First-principles data

formula	symmetry	method	result
smithsonite (zinc carbonate)	-	a hybrid's calculation of manganese's light (HSE06 ΔSCF on r2SCAN+U's structure, scaled to measurement)	luminescence energy of divalent manganese 1.89 eV
antiperovskite Ca$_3$PbO (110) surface	-	r2SCAN	ionisation energy 1.90 eV
cesium yttrium sulfide (CsYS$_2$)	R-3m	r2SCAN	ΔH$_f$ -2.15 eV/atom
sodium gadolinium oxide (NaGdO$_2$)	I4$_1$/amd	r2SCAN	ρ$_{calc}$ 6.22 g cm⁻³; formation energy with respect to competing phases -117 meV atom⁻¹; E$_{coh}$ 5.65 eV/atom